Computed values

Task: estimate the PBE0-D3(BJ)//ωB97X-D3(BJ) result for the gas-phase dissociative electron attachment e⁻ + GeMe2F2 → GeMeF2⁻ + CH3 (remark: not checked against measurements).
Answer: minimum energy thermochemically required for the reaction at 0 K 1.03 eV

Task: estimate the ωB97M-V//ωB97X-D3(BJ) result for Br-atom loss on electron ionization of gaseous WO2Br (products: WO2⁺ + Br + 2 e⁻) (remark: not checked against measurements).
Answer: minimum energy thermochemically required for the reaction at 0 K 12.95 eV

Q: What does LAK on r2SCAN geometries give for a Zn atom (bonded to 4 O; to 5 O without the defect; 3.55 Å from the defect) at interstitial H (charge -1; as H on metal; nearest metals Zn at 1.7 Å, In at 1.9 Å, In at 2.9 Å, Zn at 3.1 Å and In at 3.5 Å) in amorphous In-Ga-Zn oxide (In:Ga:Zn = 5:1:3) (remark: such values missed their lab check; a learned potential made the glass; usually not the lowest form at this charge; includes a lasting rearrangement of the glass)?
A: The ⁶⁷Zn C_Q is 34.6 MHz.

Experiment gives Y5Al3C4 (P4/mbm) a = 10.844, c = 3.523 Å (single crystal, single-crystal diffraction).
Task: estimate the r2SCAN result for Y5Al3C4 in P4/mbm.
Answer: lattice parameter a 10.908 Å and cell length c 3.512 Å

Task: estimate the RPBE result for an adsorbed Cu monomer on the clean (001) surface of beta-Mo2N (remark: the same calculation in r2SCAN+rVV10 missed its lab check on metal adatoms).
Answer: adatom adsorption energy E_ads (gas-phase atom as zero, negative if bound) -2.631 eV

Task: estimate the LAK on r2SCAN geometries result for an O atom (bonded to 1 Ga and 2 Zn at 1.84 to 2.00 Å) in non-crystalline Ga-Zn oxide of metal composition Ga:Zn = 1:1 (defect-free, quenched sample 1) (remark: such values missed their lab check; a learned potential made the glass).
Answer: ¹⁷O C_Q 4.96 MHz

Task: estimate the optB88-vdW//r2SCAN+rVV10 result for an inhibitor layer of aniline (bound by aniline → C6H6N* + ½ H2) on clean (110) surface of molybdenum (1.54 nm² cell) (remark: r2SCAN+rVV10 missed its lab check on layers' densities and losses; its electronic state is in doubt).
Answer: reaction energy per added molecule from 2.6 to 3.3 per nm² -0.27 eV

Task: estimate the DD-PBE0 result for interstitial H in amorphous In-Ga-Zn oxide (In:Ga:Zn = 1:4:1) (174-atom sample no. 4, Fermi level at the conduction band minimum, against ½H2) (remark: a learned potential made the glass; not checked against measurements).
Answer: defect formation energy at the lowest-energy site, q = +1 -0.51 eV, minimum formation energy across sites in the -1 charge state, excluding non-hydride configurations at -1 0.22 eV and formation energy at the energetically preferred site for a hydroxyl beside a pair of trapped electrons, net charge -1 -0.75 eV

Task: estimate the HSE06 result for tetragonal (P42/nmc) HfO2 co-doped with La on 12.5% and Ti on 6.25% of the cation sites, with compensating vacancies on 3.12% of the O sites (stress-free, one quasi-random Hf26La4Ti2O62 cell) (remark: not checked against measurements; the tetragonal cell is distorted, and is tetragonal only on average).
Answer: calculated bandgap (counting any defect levels) 4.94 eV

Task: estimate the ωB97M-V/SMD//B3LYP-D4 result for the transformation of SiF2(CH2SiH3)2 plus H2O into SiH3(CH3) plus SiF2(OH)(CH2SiH3) under aqueous conditions (undissociated molecules at 1 mol/L in pure water, no explicit solvent) (remark: checked against only a few measurements).
Answer: ΔG_rxn at 25 °C -94.1 kJ mol⁻¹ and electronic reaction energy -81.1 kJ mol⁻¹

Q: What does PBEsol give for wurtzite GaN with Er on 33.3% of the cation sites (stress-free, one quasi-random Ga32Er16N48 cell) (remark: not checked against measurements)?
A: The static dielectric constant in the c-plane, strain-clamped is 11.56 and the c-axis static dielectric constant, strain-clamped is 14.63.

Task: estimate the ωB97M-V/C-PCM//B3LYP-D4 result for the aqueous cleavage of the Si-Si bond of SiH2(OH)-Si(GeH3)3 (a cluster model of SiGe) by water (3 further explicit waters, in pure water, direct path with no adduct) (remark: this method missed its lab check; in ωB97M-V/SMD it lies below a neighboring minimum, so is no barrier from that side).
Answer: ΔG of TS2 vs. separated reactants (H transfer, 25 °C) 59.9 kJ mol⁻¹